Computed values

## InAl3N4 [Cm], (010) surface, 6.4 Å film
PBEsol results
electron affinity: 3.86 eV

## SnSi2Ge3 [I-4m2], (100) surface, 6.1 Å film, hydrogen-capped
PBEsol results
electron affinity: 3.47 eV

## GeSiN2O [Cm, no. 8], (010) slab, 7.5-Å-thick slab
PBEsol results
electron affinity: 4.84 eV

## W2MoS5Se [Cm, no. 8], 2D sheet, 2 ML
rev-vdW-DF2 results
remark: doubtful
electron affinity: 4.35 eV

## ScInN2 [P4/mmm, no. 123], (110) slab, 4.6-Å-thick slab
PBE results
electron affinity: 3.71 eV

## Pt5S2Se8 [C2/m, no. 12], 2D sheet, layer number N = 1
r2SCAN results
electron affinity: 4.42 eV

## ZrHfO4 [I-4m2], (100) surface, 8.1 Å film
HSE06@PBE results
electron affinity: 2.09 eV

## zinc-blende ZnSe [F-43m], (110) surface, 4.0 Å film
PBE results
electron affinity: 3.04 eV
expt.: electron affinity 4.12 eV ((110) face, photoemission ionisation energy minus band gap)

## InGaSSe, 2D sheet
PBEsol results
electron affinity: 4.47 eV

## Sb4S3Se3 [Pmn21], sheet, 1 layer
r2SCAN+D3(BJ) results
remark: doubtful
electron affinity: 4.29 eV

## HfSnS4 [P21], (100) surface, 12.4 Å film
HSE06@PBE results
electron affinity: 5.66 eV

## rhombohedral WS2, 2D sheet, layer number N = 1
HSE06@PBE results
electron affinity: 3.45 eV

## GeTiO3, Bi on the Ge site in a sheet, substituted fraction x = 1/6
PBEsol results
remark: doubtful
electron affinity: 3.20 eV

## SbGaSe2Te [Cm, no. 8], 2D sheet, layer number N = 1
vdW-DF2 results
remark: doubtful
electron affinity: 4.30 eV

## diamond (C), (110) slab, 13.8-Å-thick slab passivated with hydrogen
LDA results
electron affinity: 1.13 eV

## La2O2Te [I4/mmm, no. 139], (101) slab, 11.8-Å-thick slab
PBE results
electron affinity: 1.15 eV